PBEsol run on rhombohedral Fe2OSe in R-3m (remark: not the ground state) finished: lattice constant a = 3.273 Å, lattice constant c = 15.93 Å, density = 6.966 g/cm³, mean distance to the nearest neighbour = 2.217 Å
PBEsol run on vanadyl molybdate (VMoO5), two-dimensional (2D) nanosheet, -2% uniaxial strain in its plane, at right angles to a shortest lattice vector finished: work function = 5.52 eV
HSE06@PBE run on cubic RbHgF3 in Pm-3m, +3% biaxial strain in the (001) plane, other dimensions held finished: computed smallest direct gap = 4.561 eV
PET-OMat-S (machine-learned potential) run on cubic Ni2PdSn in Fm-3m finished: formation energy = -0.22 eV/atom
MACE-MPA-0 (machine-learned potential) run on tetragonal ordered Ga0.75In0.25N in I4/mmm, on the lattice of Sc3InN4 finished: lowest optical phonon at the zone centre (negative if imaginary) = -224.6 cm⁻¹
MACE-MPA-0 (machine-learned potential) run on hexagonal Rh6AgNi in P-6m2 finished: volume = 14.2 Å³/atom
r2SCAN run on tetragonal Sr2HfNbO6 in P4/mmm finished: formation energy = -3.41 eV/atom
PBE run on monoclinic ordered Sn0.5Si0.5O2 in Cc finished: formation energy = -2.04 eV/atom
PBEsol run on orthorhombic KLaTi2O6 in Amm2 finished: volume = 11.8 Å³/atom
PBE run on tetragonal Hf3NbO8 in P-4m2, -1.6% biaxial strain in the (110) plane finished: computed band gap = 0.00 eV
optB88-vdW run on rock-salt TiN in Fm-3m finished: volume = 9.6 Å³/atom; vs lab value: volume = 9.49 Å³/atom (diffraction)
GFN1-xTB (tight binding) run on WMoS2Se2 in P3m1, +1.5% biaxial strain in the (0001) plane (remark: without LO-TO splitting) finished: highest zone-center phonon frequency = 407 cm-1
PBEsol run on monoclinic AuCu3Ge4 in P2/m, +3% uniaxial strain along [100] finished: lattice constant a = 5.188 Å, lattice constant b = 3.856 Å, lattice constant c = 6.532 Å, density = 8.618 g/cm³, mean distance to the nearest neighbour = 2.498 Å, shortest distance from Ge to its first shell of neighbours = 2.444 Å
MACE-MPA-0 (machine-learned potential) run on LuSi2NbO8 in I-4m2 finished: elastic constant C44 = 82.69 GPa, Poisson's ratio (Hill average) = 0.306, longitudinal speed of sound in a polycrystal = 7.515 km/s, transverse speed of sound in a polycrystal = 3.975 km/s, elastic Debye temperature = 591.9 K
MACE-MPA-0 (machine-learned potential) run on Hf3Ti2MoN6 in Pm, -2.4% biaxial strain in the (010) plane finished: volume = 10.5 Å³/atom
SCAN run on HfNi5 in F-43m finished: density of states within about 0.2 eV of the Fermi level = 0.655 states/eV per atom
HSE06@PBE run on wurtzite aluminium antimonide, +2.4% biaxial strain in the (0001) plane, other dimensions held finished: computed smallest direct gap = 1.252 eV; vs lab value: unstrained AlSb (F-43m): smallest direct gap = 2.22 eV (300 K)
SevenNet-0 (machine-learned potential) run on orthorhombic La2ZnGe3Si3 in Amm2 finished: lowest optical phonon at the zone centre (negative if imaginary) = -104.0 cm⁻¹
r2SCAN run on wurtzite cadmium(II) telluride in P6_3mc finished: computed band gap = 1.23 eV; vs lab value: CdTe (P63mc): band gap = 1.47 eV (film, UV-Vis absorption)
GFN1-xTB (tight binding) run on rhombohedral Sn5Ge4Pb in R3m (remark: without LO-TO splitting) finished: highest zone-center phonon frequency = 238 cm-1
PBEsol run on hexagonal dilithium peroxide, +1% uniaxial strain along [11-20] finished: static dielectric constant = 9.2
SevenNet-0 (machine-learned potential) run on rocksalt lead monoselenide in Fm-3m, at 1 GPa finished: volume = 29.4 Å³/atom; vs lab value: PbSe (Fm-3m) at ambient pressure: volume = 28.67 Å³/atom (298 K, diffraction)
PBEsol run on rhombohedral MgSc2NbO6 in R32 finished: formation energy = -2.88 eV/atom
TPSS run on orthorhombic NaAs in P2_12_12_1, at 3 GPa finished: hole mass (harmonic mean over directions) = 0.642 m_e
PBE run on Mg2CdBiCl3 in P4/mmm finished: volume = 26.3 Å³/atom
PBE+U run on orthorhombic EuMn6Ge5Si in Cmcm finished: net magnetic moment = 0.36 μB/atom
PBEsol run on tetragonal KFe2As2 in I4/mmm, -0.5% uniaxial strain along [100] finished: volume = 18.8 Å³/atom
MACE-MPA-0 (machine-learned potential) run on cubic KCaPbNbO6 in F-43m finished: lowest optical phonon at the zone centre (negative if imaginary) = -203.0 cm⁻¹
SevenNet-0+D3(BJ) (machine-learned potential) run on Sn3SSe5 in P3m1 (remark: without LO-TO splitting) finished: highest zone-center phonon frequency = 263 cm-1
MACE-MPA-0 (machine-learned potential) run on tetragonal CuVO2S in P4/mmm finished: bulk modulus = 112 GPa
HSE06@PBE run on Sn4S5Se3 in Cm finished: computed smallest direct gap = 1.300 eV; vs lab value: SnS1.25Se0.75 (alloy, P-3m1): optical gap = 1.71 eV (300 K, piezoreflectance)
r2SCAN run on NbOsO4 in Cmmm, +2% uniaxial strain along [100], other dimensions held finished: density of states within about 0.2 eV of the Fermi level = 0.507 states/eV per atom, energy relative to the unstrained cell = 7.941 meV/atom, uniaxial stress, positive in tension = 11.05 GPa